When ThCoAsN [P4/nmm, #129] is calculated with r2SCAN meta-GGA, the mean atomic volume is 17 Å³ per atom.

We ran r2SCAN meta-GGA on Ca3Pt2 [R-3, #148] and found that its mean atomic volume is 25 Å³ per atom.

Experimentally, TiS2 (C2/m) has a volume of 39.12 Å³/atom (diffraction). We ran r2SCAN+rVV10 on cubic TiS2 [Fd-3m] and found that its mean atomic volume is 19 Å³ per atom.

We ran r2SCAN meta-GGA on AgMnTeO6 [P-31c] and found that its mean atomic volume is 12 Å³ per atom.

When Mg2Pt3O8 [R-3m] is calculated with B3LYP, the mean atomic volume is 12 Å³ per atom.

When Sr2Cu2MgZrSe6 [P21/c] is calculated with r2SCAN meta-GGA, the mean atomic volume is 23 Å³ per atom.

When Li8Co8C32O31Se [R3m, #160] is calculated with r2SCAN meta-GGA, the mean atomic volume is 17 Å³ per atom.

When HfZnGaAl [Pmmm, #47] is calculated with r2SCAN meta-GGA, the mean atomic volume is 16 Å³ per atom.

When W9Re2N18 [P-62m, #189] is calculated with r2SCAN meta-GGA, the mean atomic volume is 10 Å³ per atom.

When Na3LiO2 [P-1, #2] is calculated with LAK, the mean atomic volume is 13 Å³ per atom.

When Sc2Re3Al [P6_3/mmc, #194] is calculated with r2SCAN meta-GGA, the mean atomic volume is 17 Å³ per atom.

We ran r2SCAN meta-GGA on TiVC2 [P6_3/mmc, #194] and found that its mean atomic volume is 10 Å³ per atom.

When LiSbS2 [R-3] is calculated with HSE06 hybrid DFT, the mean atomic volume is 22 Å³ per atom.

When Hf3W3N [Fd-3m, #227] is calculated with r2SCAN meta-GGA, the mean atomic volume is 17 Å³ per atom.

We ran r2SCAN+U+rVV10 on Cu2InO4 [I4_1/a, #88] and found that its mean atomic volume is 10 Å³ per atom.

When Li4MgCdAs2Te [P3m1, #156] is calculated with r2SCAN+rVV10, the mean atomic volume is 21 Å³ per atom.